First-principles data

Crystal & Space group & Theory & Remark & Atomic volume [Å^3/atom] & lab value \\
\hline
WTiO4 & Cmmm, #65 & PBEsol & - & 10.8 & - \\
CoCuAl2 & Cmme, #67 & PBE & - & 12.5 & - \\
2H-Ag & - & SCC-DFTB (tight binding) & - & 19.3 & volume 17.81 Å³/atom (diffraction) \\
CuPt-ordered InAlP2 & R3m & PBEsol & - & 22.8 & - \\
delta-Ni2Al3 & - & PBE & - & 13.9 & - \\
W2Cr5 & C2/m, #12 & PBEsol & - & 12.6 & - \\
NaLiSr6Ir2O12 & R32, #155 & MACE-MPA-0 (machine-learned potential) & - & 14.3 & - \\
α-TiCl3 & - & rev-vdW-DF2 & - & 22.3 & volume 24.04 Å³/atom (diffraction) \\
NaCl-type SnSe & - & PBEsol & - & 26.1 & volume 27.27 Å³/atom (diffraction) \\
TaNbSi & P3m1 & MACE-MPA-0 (machine-learned potential) & - & 17.2 & - \\
HfTi5N6 & C2/m, #12 & LDA & - & 9.5 & - \\
Cs3Rb5Pb2Cl12 & R32, #155 & PBE & - & 37.5 & - \\
monoclinic InSe & - & PET-MAD-S 1.6+D3(BJ) (machine-learned potential) & doubtful: it relaxed to a cell whose proportions differ from the given one's by over 8% & 26.9 & - \\
MgLu & P-6m2, #187 & PET-MAD-S 1.6 (machine-learned potential) & - & 26.1 & MgLu (Pm-3m): volume 25.89 Å³/atom (diffraction) \\
α-Ti & - & PET-MAD-S 1.6 (machine-learned potential) & - & 17.4 & volume 17.64 Å³/atom (diffraction) \\
AlB3N4 & P-43m, #215 & LDA & - & 6.8 & - \\
Y2GeI2 & C2/m & LDA & - & 30.3 & - \\
chalcopyrite AgGaS2 & I-42d, #122 & LDA & - & 20.5 & volume 21.30 Å³/atom (diffraction) \\
Pt2Mo-type VNi2 & Immm & PBE & - & 11.5 & volume 11.57 Å³/atom (diffraction) \\
ordered In0.75Ga0.25P & Amm2, #38 & MACE-MPA-0 (machine-learned potential) & - & 25.3 & - \\
ordered Al0.5Ga0.5N & Cm, #8 & PBE & - & 11.2 & - \\
In2GaAlSb4 & P3m1, #156 & PBEsol & - & 31.7 & - \\
Sn3S2Se4 & Cm, #8 & PBE+D3(BJ) & - & 24.5 & - \\
orthorhombic PtSi & Pnma, #62 & PET-OMat-S (machine-learned potential) & - & 15.3 & volume 14.79 Å³/atom (diffraction) \\